GeSi5 in C2/m / GLLB-SC / theoretical smallest direct gap 1.104 eV
cesium sodium yttrium chloride (Cs$_2$NaYCl$_6$) in P4/mmm, P4/mmm configuration, 67% heteroatomic pairs / PET-OMat-S (machine-learned potential) / mean atomic volume 32.8 Å3/atom [measured: Cs2NaYCl6 (Fm-3m): volume 30.97 Å³/atom (diffraction)]
Ga$_2$AlAs$_2$Sb in P3m1 / SevenNet-0 (machine-learned potential) / K$_0$ 53 GPa
ordered Zr$_{0.5}$Ti$_{0.5}$N in P4/mmm, [001] axis strained uniaxially by +0.5% / GGA-PBE / lowest zone-center optical phonon frequency (negative if imaginary) 218.1 cm⁻¹